Simulation summary

At the DFT-PBE level, Sc5AlN6 (space group P31m, No. 157) shows a calculated band gap of 0.75 eV.

According to DFT-PBEsol, Ru3Si (space group Fm-3m, No. 225) has a volume of 13.2 Å³ per atom.

According to DFT-PBE, RuNiSi4 (space group R-3m, No. 166) has a volume of 14.3 Å³ per atom.

At the DFT-PBE level, TiMoCoAl (space group Pmmm, No. 47) (-3% equibiaxial strain in (010)) shows a lowest optical phonon at the zone centre (negative if imaginary) of 119.4 cm⁻¹.

At the MACE-MPA-0+D3(BJ) (machine-learned potential) level, CaMgPBr (space group R3m, No. 160) (remark: without LO-TO splitting) shows a highest zone-center phonon frequency of 322 cm⁻¹.

According to DFT (LDA), zinc-blende FeO (space group F-43m) (remark: not the ground state) has a net magnetic moment of 2.00 μB per atom.

At the GLLB-SC level, a sheet of MoO3 shows a mean electron effective mass of 0.64 electron masses.

At the SCAN level, BiRuLa2O6 (space group R3, No. 146) shows a net magnetic moment of 0.10 μB per atom.

According to PBE+D3(BJ), SnReSSe3 (space group P3m1) (-1% biaxial strain in the (0001) plane) has a density of states within about 0.2 eV of the Fermi level of 0.590 states/eV per atom, an energy relative to the unstrained cell of 1.892 meV/atom and a mean in-plane stress, positive in tension of -1.342 GPa.

At the DFT-PBE level, Sn6SSe2Te3 (space group C2/m, No. 12) shows a calculated band gap of 0.00 eV.

At the r2SCAN+D4 level, 2H-AlN (+2% equibiaxial strain in (0001)) shows an energy relative to the unstrained cell of 12.11 meV/atom and a mean in-plane stress, positive in tension of 9.089 GPa.

At the DFT (LDA) level, HfS2 (space group Pa-3, No. 205) shows a transverse speed of sound in a polycrystal of 2.441 km/s and an elastic Debye temperature of 303.4 K.

At the PET-MAD-S 1.6+D3(BJ) (machine-learned potential) level, an ultrathin sheet of CdPSe3 (+1% in-plane biaxial strain) (remark: doubtful; without LO-TO splitting) shows a highest zone-center phonon frequency of 457 cm⁻¹.

At the DFT (r2SCAN) level, AlTaO4 (space group I-4m2) shows a calculated band gap of 2.76 eV.

According to PBE+D3(BJ), TaWS2Se2 (space group P3m1, No. 156) (under uniaxial strain of +1.5% in the [11-20] direction, other dimensions fixed) has a mean distance to the nearest neighbour of 2.479 Å, a shortest distance from S to its first shell of neighbours of 2.425 Å and a longest distance from S to its first shell of neighbours of 2.459 Å.

At the Stillinger-Weber (force field) level, Zn8S3Se5 (space group R3m, No. 160) shows a volume of 21.7 Å³ per atom.

At the DFT-PBEsol level, Al2PAs (space group P3m1, No. 156) shows a calculated smallest direct gap of 2.097 eV.

According to r2SCAN+rVV10, LuAgPF (space group R3m, No. 160) has a calculated smallest direct gap of 0.916 eV.

According to PET-OMat-S (machine-learned potential), K2ScCuI6 (space group Fm-3m, No. 225) has an elastic constant C11 of 15.12 GPa, an elastic constant C12 of 23.16 GPa and an elastic constant C44 of 9.02 GPa.

At the DFT-PBEsol level, In2Ga4P5As (space group Cm, No. 8) (uniaxially strained by -1.2% along [100]) shows a lattice constant a of 20.37 Å, a lattice constant b of 3.968 Å, a lattice constant c of 6.546 Å, a density of 4.635 g/cm³, a mean distance to the nearest neighbour of 2.391 Å and a shortest distance from Ga to its first shell of neighbours of 2.311 Å.

According to RPBE, zinc-blende AlAs (space group F-43m) (-1.5% uniaxial strain along [111]) (remark: doubtful: the result may have an error that comes from the set-up or the analysis) has a mean electron effective mass of 0.32 electron masses. When unstrained AlAs (zinc blende, F-43m) is measured, the electron mass is 0.71 m_e (density-of-states).

At the DFT (LDA) level, RuPtCo4Si6 (space group I-42m, No. 121) shows a density of states within about 0.4 eV of the Fermi level of 0.648 states/eV per atom.

According to DFT-PBE, TmHg (space group Pm-3m, No. 221) has a volume of 26.4 Å³ per atom. Experiment gives it a volume of 23.96 Å³/atom (diffraction).

At the DFT-PBEsol level, VAlO3 (space group R32, No. 155) (uniaxially strained by +3% along [11-20]) shows a volume of 9.3 Å³ per atom.